Computed values

| crystal | space group | system | functional | average volume per atom [Å^3/atom] | measured |
|---|---|---|---|---|---|
| Be$_4$ZrTi | Immm | ε$_{biax}$ = -0.5% in the (001) plane | SOGGA | 12.1 | - |
| K$_3$YNb$_2$O$_8$ | P-3m1 | - | PBEsol | 17.4 | - |
| Th$_2$N$_2$Se | P-3m1 | - | LDA+SOC | 19.3 | - |
| CaMg$_2$SeS$_2$ | Immm | - | PBEsol | 20.1 | - |
| Cs$_3$PS$_3$ | R3m | -1.5% strain applied along the [1-100] axis | HSE06 | 35.2 | - |
| MnFe2Ni | I4/mmm | -1% biaxial strain in the (001) plane | PET-OMat-S (machine-learned potential) | 11.2 | - |
| Cs2K2Mg4SbAs3 | I4mm | - | PBEsol | 30.0 | - |
| cubic BAs | - | - | rev-vdW-DF2 | 13.9 | volume = 13.63 Å³/atom (diffraction) |